DFT results

rock-salt AgBr (Fm-3m) by HSE06 => theoretical largest spacing between adjacent energy levels near the Fermi level 2.039 eV, theoretical E_gap (HOMO-LUMO) 2.039 eV; vs lab value: band gap 2.5 eV (powder, UV-vis diffuse reflectance)
YScInN3 (C2), Ti substituting for In (site 1 of 2), 1 in 6 by r2SCAN => theoretical largest spacing between adjacent energy levels near the Fermi level 1.477 eV, theoretical E_gap (HOMO-LUMO) 0.000 eV
hexagonal GaAlTe2 (P-6m2, no. 187) by HSE06+D3(BJ) => theoretical largest spacing between adjacent energy levels near the Fermi level 1.195 eV, theoretical E_gap (HOMO-LUMO) 1.195 eV
LiYW2O8 (P2/c) by HSE06 => theoretical largest spacing between adjacent energy levels near the Fermi level 5.117 eV, theoretical E_gap (HOMO-LUMO) 5.117 eV
monoclinic BaSiP2O8 (C2/m, no. 12), Sb substitutional on P, 1 out of 8 by TPSSh => theoretical largest spacing between adjacent energy levels near the Fermi level 4.941 eV, theoretical E_gap (HOMO-LUMO) 4.941 eV
rhombohedral GeSb2Te4 (R3m, no. 160) by HSE06 => theoretical largest spacing between adjacent energy levels near the Fermi level 0.355 eV, theoretical E_gap (HOMO-LUMO) 0.355 eV
wurtzite-stannite Cu2ZnSiS4, Fe substitutional on Cu, 1 out of 8 by DD-PBE0 => theoretical largest spacing between adjacent energy levels near the Fermi level 1.617 eV, theoretical E_gap (HOMO-LUMO) 1.617 eV, total spin magnetic moment of the cell 3 μ_B, largest single-site spin moment (m_max) 2.640 μ_B; vs lab value: undoped Cu2ZnSiS4 (orthorhombic wurtz-stannite, Pmn21): optical gap 3.25 eV (optical band edge)
Cu6TaVTe8 (P-4m2), Sb substituting for Te (next to 3 Cu and 1 V), 6.25% Sb by HSE06 => theoretical largest spacing between adjacent energy levels near the Fermi level 1.229 eV, theoretical E_gap (HOMO-LUMO) 0.000 eV
Cd2HgZn3Se6 (Cm) by DD-r2SCANH => theoretical largest spacing between adjacent energy levels near the Fermi level 1.808 eV, theoretical E_gap (HOMO-LUMO) 1.808 eV
orthorhombic CaTiO3 (Imma, no. 74), F substitutional on O (4-fold site), 1 out of 24 by r2SCAN+rVV10 => theoretical largest spacing between adjacent energy levels near the Fermi level 2.840 eV, theoretical E_gap (HOMO-LUMO) 0.000 eV; vs lab value: undoped CaTiO3 (orthorhombic, Pnma): band gap 3.6 eV
rhombohedral Cd2HgSe3 (R3, no. 146), neutral Cd on the Hg site (site 2 of 2), 24 atoms/cell by SCAN0 => theoretical largest spacing between adjacent energy levels near the Fermi level 1.819 eV, theoretical E_gap (HOMO-LUMO) 1.819 eV
trigonal SrCd2As2 (P-3m1, no. 164), Cu substitutional on Cd, 1 out of 12 by BLYP => theoretical largest spacing between adjacent energy levels near the Fermi level 0.234 eV, theoretical E_gap (HOMO-LUMO) 0.000 eV
RbB2NbO6 (Pmn21) by r2SCAN => theoretical largest spacing between adjacent energy levels near the Fermi level 3.801 eV, theoretical E_gap (HOMO-LUMO) 3.801 eV
tetragonal MnC4N6 (P42/mnm, no. 136) by HSE06 (remark: not the ground state) => theoretical largest spacing between adjacent energy levels near the Fermi level 4.793 eV, theoretical E_gap (HOMO-LUMO) 4.793 eV, largest single-site spin moment (m_max) 4.439 μ_B; vs lab value: MnC4N6 (Pnnm): ordered moment 4.61 μB (for Mn, neutron powder diffraction)
trigonal AlGaN2 (P3m1, no. 156), neutral missing Ga atom (site 2 of 2), 32 atoms/cell by HSE06+D3(BJ) (remark: doubtful) => theoretical largest spacing between adjacent energy levels near the Fermi level 1.071 eV
trigonal Cs3Bi2Br9 (P-3m1, no. 164), Cl substitutional on Br (next to 1 Bi), 1 out of 18 by HSE06 (remark: doubtful: the cells may differ in a second way, such as a distortion that only some of them made, so their differences needn't come from the stated change) => theoretical largest spacing between adjacent energy levels near the Fermi level 3.387 eV, theoretical E_gap (HOMO-LUMO) 3.387 eV; vs lab value: undoped Cs3Bi2Br9 (layered vacancy-ordered perovskite, P-3m1): optical gap 2.46 eV (powder, UV-vis reflectance)
tetragonal Mg2TiO4, Te substitutional on Ti, 1 out of 4 by r2SCAN => theoretical largest spacing between adjacent energy levels near the Fermi level 1.891 eV, theoretical E_gap (HOMO-LUMO) 1.891 eV
2H-MoS2 by LDA+U => theoretical largest spacing between adjacent energy levels near the Fermi level 0.819 eV, theoretical E_gap (HOMO-LUMO) 0.819 eV
hexagonal Ba4Ta2O9 (P63/m, no. 176) by GW (G₀W₀@HSE06) => theoretical largest spacing between adjacent energy levels near the Fermi level 5.872 eV, theoretical E_gap (HOMO-LUMO) 5.872 eV
monoclinic ScIn2Al2N5 (Cm, no. 8), neutral Sc on the Al site (site 2 of 2), 30 atoms/cell by HSE06 => theoretical largest spacing between adjacent energy levels near the Fermi level 3.115 eV, theoretical E_gap (HOMO-LUMO) 3.115 eV
monoclinic ScIn4N5 (Cm, no. 8), Sn substitutional on In (site 4 of 4), 1 out of 12 by r2SCAN+D3(BJ) => theoretical largest spacing between adjacent energy levels near the Fermi level 0.785 eV, theoretical E_gap (HOMO-LUMO) 0.000 eV
trigonal CdI2 (P-3m1, no. 164), Cl substitutional on I (site 2 of 5), 1 out of 30 by rVV10 => theoretical largest spacing between adjacent energy levels near the Fermi level 2.010 eV, theoretical E_gap (HOMO-LUMO) 2.010 eV; vs lab value: undoped CdI2 (phase not stated): band gap 3.5 eV
WMoS2Se2, Cl substitutional on S (next to 2 Mo and 1 W) in a sheet, 1 out of 12 by HSE06 => theoretical largest spacing between adjacent energy levels near the Fermi level 1.823 eV, theoretical E_gap (HOMO-LUMO) 0.000 eV
monoclinic Pb8Se3Te5 (P2/m, no. 10) by HSE06 => theoretical largest spacing between adjacent energy levels near the Fermi level 0.845 eV, theoretical E_gap (HOMO-LUMO) 0.845 eV